* hexagonal La3RhAl3Ge2 (10-10) surface (space group P-62m), 12.5 Å film: DFT-PBEsol calculated band gap Eg 0.00 eV
* α′-Ga2S3 (space group Cc), Al_Ga (site 1 of 2), 1 in 16: BEEF-vdW (remark: doubtful: it includes the strain energy of another functional's geometry) substitutional energy -1.02 eV
* tetragonal ordered Cd0.4Hg0.4Zn0.2S (space group I-4m2), As_S (next to 2 Hg and 2 Zn), 10% As: DFT-PBEsol calculated energy separation between the highest filled and lowest empty states 0.000 eV
* MnP-type ZrTe (space group Pnma): SevenNet-0 (machine-learned potential) cell volume per atom 24.8 Å3/atom [lab value: volume = 24.20 Å³/atom (293 K, diffraction)]
* Bi6Se4S2Te3 (space group Cm): vdW-DF2 (remark: doubtful: it includes the strain energy of another functional's geometry) enthalpy of mixing ΔH_mix from the R3m end members Bi2Se2Te and Bi2S2Te 3.979 meV per atom
* Ge3Si5 (space group I-42m), P substituting for Ge (site 1 of 2), 1 in 12: DFT-r2SCAN substitutional energy 0.37 eV
* orthorhombic Ag3AsS4 (space group Pmn2_1), Bi_As, 25% Bi: DFT-r2SCAN calculated energy separation between the highest filled and lowest empty states 0.227 eV
* monoclinic ordered InP0.5Sb0.5 (010) surface (space group Cm), 4.4 Å film: HISS+SOC electron affinity (EA) 3.41 eV